DFT results

Fe3Pt4Ni2 (space group #12) was studied in HSE12s, where its calculated bandgap equals 0.00 eV.
Measurements on undoped Li3TaO4 (C2/c) find a smallest direct gap of 4.85 eV (diffuse reflectance). Sn incorporated on the Ta sublattice in β-Li3TaO4 (1 of 4 replaced) was studied in HSE03, where its calculated largest gap near E_F equals 4.662 eV, its calculated electronic gap between occupied and empty levels equals 0.428 eV, its total spin moment per cell equals 1 μ_B and its largest local spin magnetic moment μ_spin equals 0.462 μ_B.